{"formula": "C12H14MnN4O14", "sg": "P-1", "case": "at 0.5 GPa", "xc": "r2SCAN+rVV10", "maximum first-shell Mn–neighbour separation r_max [angstrom]": 2.183, "volumetric change [%]": -2.326}
{"formula": "C24H14N2O2Te2", "sg": "P21/c, no. 14", "xc": "HSEsol", "calculated electronic band gap [eV]": 1.6}
{"formula": "PdCo3", "sg": "Pmmn, no. 59", "xc": "PBEsol", "longitudinal acoustic velocity (polycrystalline average) [km s⁻¹]": 5.953, "transverse sound velocity v_t of the polycrystalline aggregate [km s⁻¹]": 3.140, "θ_D from the mean sound velocity [K]": 462.2}
{"formula": "NiRhVNb5", "sg": "Pmm2, no. 25", "xc": "PET-OMat-S (machine-learned potential)", "G_VRH [GPa]": 83.61, "VRH-averaged elastic modulus E [GPa]": 218.3, "isotropic Poisson ratio (VRH)": 0.306, "longitudinal acoustic velocity (polycrystalline average) [km s⁻¹]": 5.895, "transverse sound velocity v_t of the polycrystalline aggregate [km s⁻¹]": 3.119, "θ_D from the mean sound velocity [K]": 408.9}
{"formula": "MoO3-II", "sg": "P21/m, no. 11", "case": "+1.5% uniaxial strain along [100]", "xc": "r2SCAN", "calculated electronic band gap [eV]": 2.5, "lab value": "unstrained MoO3 (orthorhombic layered, Pnma): band gap 3.0 eV"}
{"formula": "Hf2WVC4", "sg": "R-3m, no. 166", "xc": "LDA (VWN)", "DOS within ~0.2 eV of E_F [states/eV per atom]": 0.377}
{"formula": "C4H8N10O8", "sg": "P-1", "xc": "r2SCAN+D3(BJ)", "maximum first-shell C–neighbour separation r_max [angstrom]": 1.444}
{"formula": "Pb2HfSnO6", "sg": "P4/mmm", "xc": "r2SCAN", "lowest photon energy hν with α ≥ 10 μm⁻¹ [eV]": 3.953, "R(589 nm) [%]": 18.34, "n at 589 nm": 2.498, "extinction coefficient at 589 nm": 0.000, "n at 193 nm": 2.333, "extinction coefficient at 193 nm": 1.605}